Computed values

According to r²SCAN+rVV10, CsNaPb2Se3 (cesium sodium lead selenide) (P-1) has a calculated band gap of 1.38 eV.
According to HSE06, Ba1 Ca1 O8 P2 Tl2 (P-3m1) has a calculated band gap of 5.08 eV.
According to HSE06, Br2 Mg1 Sb2 (R-3m) has a calculated band gap of 1.47 eV.
According to HSE06, Br1 Cd1 Cl2 Rb1 (Cmmm) has a calculated band gap of 2.88 eV.
In experiments on C3 Ca2 Na2 O9 (Amm2), the optical gap is 6.05 eV (powder, UV cutoff edge in diffuse reflectance). At the PBE0 level, C3 Ca2 Na2 O9 (Amm2) shows a calculated band gap of 7.35 eV.
According to HSE06, Na3RhH4 (sodium rhodium hydride) (Immm) has a calculated band gap of 0.11 eV.
At the r²SCAN level, half-Heusler LiInSn (F-43m) shows a calculated band gap of 0.00 eV.
According to r²SCANh, NaLa2TaO6 (sodium lanthanum tantalum oxide) (R-3) has a calculated band gap of 5.58 eV.
According to HSE06, Ag2 Ge1 Hg1 Te4 (I-4) has a calculated band gap of 0.55 eV.
At the r²SCAN+rVV10 level, KOsGe2 (potassium osmium germanide) (R-3m) shows a calculated band gap of 0.00 eV.
According to PBE, ZrFeSb (zirconium iron antimonide) (Pnma) has a calculated band gap of 0.00 eV.
According to DD-r²SCANH, avogadrite (potassium borofluoride) (Pnma) has a calculated band gap of 15.25 eV.
At the r²SCAN+rVV10 level, V2OsBeP2 (P-4m2) shows a calculated band gap of 0.00 eV.
According to HSE06, Li2CuAs (F-43m) has a calculated band gap of 1.37 eV.
When Ag2Te (P21/c) is measured, the band gap is 0.06 eV. At the PBEsol level, β-disilver telluride shows a calculated band gap of 0.00 eV.
According to r²SCAN, the Li-Ca-Pb compound LiCaPb2 (Fm-3m) has a calculated band gap of 0.00 eV.
At the r²SCAN+U level, Cl1 Fe1 I5 Th1 (P1) shows a calculated band gap of 2.26 eV.
At the HSE06 level, SrYbHf2O6 (strontium ytterbium hafnium oxide) (R3) shows a calculated band gap of 2.16 eV.
At the PBEsol level, BaLaCu2O5 (barium lanthanum copper oxide) (P4/mmm) shows a calculated band gap of 0.00 eV.
At the DD-r²SCANH with spin-orbit coupling level, CsAuO2 (cesium gold oxide) (Cmcm) shows a calculated band gap of 4.74 eV.
According to HSE06, bismuth orthoborate (Ama2) has a calculated band gap of 3.96 eV.
According to r²SCAN, Sc2IrPt2Ge2 (scandium iridium platinum germanide) (Pbam) (treated as non-magnetic) has a calculated band gap of 0.00 eV.
At the DD-r²SCANH with spin-orbit coupling level, LiAuF4 (P42/m) shows a calculated band gap of 7.97 eV.
At the GW (G₀W₀@r²SCAN) level, lithium metatitanate (C2/c) shows a calculated band gap of 4.53 eV.
According to HSEsol, Rb2Pt3Se4 (rubidium platinum selenide) (R-3m) has a calculated band gap of 2.24 eV.
At the HSE06 level, Na5(C2)(CN)(CN2) (Imm2) shows a calculated band gap of 4.25 eV.
At the HSE06 level, Ra2BaMoO6 (radium barium molybdenum oxide) (I4/m) shows a calculated band gap of 3.35 eV.
At the HSE06 level, NaGaBr2Cl2 (Cmcm) shows a calculated band gap of 5.06 eV.
According to r²SCANh, CuFeF6 (copper iron fluoride) (R-3) has a calculated band gap of 2.52 eV.
According to HSE06, magnesium fluosilicate (P312) has a calculated band gap of 10.37 eV.
At the r²SCAN+U level, Be2MnF6 (beryllium manganese fluoride) (I4/mmm) shows a calculated band gap of 5.62 eV.
According to HSE06, NaBiHf2O6 (sodium bismuth hafnium oxide) (R3) has a calculated band gap of 4.34 eV.